DFT results

When InAlN<sub>2</sub> in I4<sub>1</sub>/amd, No. 141 is calculated with PBEsol, the calculated direct band gap is 1.886 eV. When Al0.5In0.5N (alloy, wurtzite, P63mc) is measured, the optical gap is 2.56 eV (film, sputtered on sapphire, degenerate n-type 10^20-10^21 cm-3, Burstein-Moss shifted). When AlTaO<sub>4</sub> in Cmc2<sub>1</sub>, No. 36 (+3% [001] uniaxial strain) is calculated with PBEsol0, the calculated energy band gap is 5.8 eV. We ran PBEsol on Mg<sub>3</sub>SeTe<sub>2</sub> in P3m1, No. 156 and found that its formation enthalpy is -0.9 eV/atom. When B19′ NiTi ((010)-plane biaxial strain: -3%) is calculated with MEAM (force field) (remark: doubtful: it relaxed to a cell whose proportions differ from the given one's by over 8%), the average volume per atom is 14 Å^3/atom. Experimentally, unstrained NiTi (P21/m) has a volume of 13.73 Å³/atom (diffraction). We ran r2SCAN+D3(BJ) on Ge<sub>2</sub>O<sub>3</sub>H<sub>2</sub> in R-3, No. 148 (under +1.5% shear between [11-20] and [1-100]) and found that its m<sub>e</sub>* is 0.88 m_0. When a 2D form of PtSe<sub>2</sub> (biaxial strain ε<sub>∥</sub> = +4.8%) is calculated with PBEsol, the E<sub>vac</sub> − E<sub>CBM</sub> is 4.6 eV. When ZrSi<sub>5</sub>N<sub>8</sub> in F-43m, No. 216 is calculated with GFN1-xTB (tight binding), the lowest Γ-point phonon frequency excluding acoustic modes (imaginary reported as negative) is 175.5 cm-1. When a 2D form of NbWS<sub>2</sub>Se<sub>2</sub> (biaxial strain ε<sub>∥</sub> = +1.5%) is calculated with PBE, the density of states within about 0.2 eV of the Fermi energy is 0.488 states/eV per atom, the E<sub>strain</sub> is 5.348 meV per atom and the avg. in-plane σ<sub>2D</sub> (tension > 0) is 1.983 N/m. When Bi5SbSe4Te5 in Cm is calculated with GFN1-xTB (tight binding) (remark: without LO-TO splitting), the top zone-centre optical mode is 200 cm-1. When Hf<sub>2</sub>NbTiO<sub>8</sub> in P-42m, No. 111 ((001)-plane biaxial strain: -1.5%) is calculated with PBEsol (remark: doubtful: the cells may be in different spin or electronic states, so their differences needn't come from the stated change), the average volume per atom is 10 Å^3/atom. We ran rigid-ion Morse (force field) on Mg<sub>2</sub>SnGeO<sub>6</sub> in R3, No. 146 and found that its G<sub>VRH</sub> is 78.96 GPa, its VRH Young's modulus is 204.3 GPa, its second-order elastic constant C<sub>11</sub> is 328.7 GPa, its second-order elastic constant C<sub>12</sub> is 130.4 GPa, its second-order elastic constant C<sub>13</sub> is 85.15 GPa and its second-order elastic constant C<sub>33</sub> is 251.3 GPa. When H<sub>4</sub>AsF in P6<sub>3</sub>mc, No. 186 is calculated with PBEsol, the mean nearest-neighbor separation is 1.337 Å and the average As-site bond length (4 nearest neighbors) is 1.674 Å. We ran PET-MAD-S 1.6+D3(BJ) (machine-learned potential) on GaAl<sub>2</sub>As<sub>3</sub> in P3m1, No. 156 ((0001)-plane biaxial strain: -1.2%) and found that its E<sub>strain</sub> is 3.257 meV per atom and its average in-plane normal stress (+ tensile, − compressive) is -1.962 GPa. We ran r²SCAN on In in Pm-3m, No. 221 (at a pressure of 1 GPa) and found that its average volume per atom is 27 Å^3/atom. Experimentally, In (I4/mmm) at ambient pressure has a volume of 26.14 Å³/atom (diffraction). When KLaZr<sub>2</sub>O<sub>6</sub> in Pmm2, No. 25 is calculated with PBE (remark: doubtful), the direction-averaged hole mass m<sub>h</sub> (harmonic mean) is 2.105 m_0. We ran MACE-MPA-0 (machine-learned potential) on TlGaPAs in Pmm2, No. 25 and found that its formation enthalpy is -0.1 eV/atom. We ran PBEsol on TiW in Pm-3m, No. 221 (+1.2% [111] uniaxial strain) (remark: without LO-TO splitting) and found that its top zone-centre optical mode is 245 cm-1. We ran PBE on BaTiGe in P4/nmm, No. 129 and found that its formation enthalpy is -0.4 eV/atom. We ran HSE06@PBE on SnGe<sub>3</sub>Si<sub>2</sub>N<sub>8</sub> in Pm, No. 6 ((001)-plane biaxial strain: +1.6%) and found that its calculated direct band gap is 3.511 eV. When Mn<sub>5</sub>Rh<sub>8</sub>C<sub>4</sub> in Amm2, No. 38 is calculated with PBE, the max. atomic spin moment m<sub>s</sub> is 3.850 μ_B. We ran PBEsol on InF<sub>3</sub> in Pm-3m, No. 221 and found that its Poisson's ratio (Voigt–Reuss–Hill average) is 0.329. We ran PBE on BaNi<sub>2</sub>P<sub>2</sub> in I4/mmm, No. 139 ((001)-plane biaxial strain: +2%) and found that its density of states within about 0.2 eV of the Fermi energy is 0.719 states/eV per atom, its E<sub>strain</sub> is 4.856 meV per atom and its average in-plane normal stress (+ tensile, − compressive) is 2.162 GPa. When YTe in P-6m2 is calculated with MACE-MPA-0 (machine-learned potential), the lowest Γ-point phonon frequency excluding acoustic modes (imaginary reported as negative) is 135.2 cm-1. We ran PBEsol on CuBiS<sub>2</sub> in P3m1, No. 156 (at a pressure of 2 GPa) and found that its unit cell dimension a is 3.754 Å, its unit-cell parameter c is 7.139 Å, its ρ is 6.415 g/cc, its mean nearest-neighbor separation is 2.355 Å, its minimum first-shell distance around Bi is 2.745 Å and its distance from Bi to its farthest first-shell neighbor is 2.758 Å. Measurements on CuBiS2 (emplectite, Pnma) at ambient pressure find a density of 6.38 g/cm³ (298 K, specific gravity).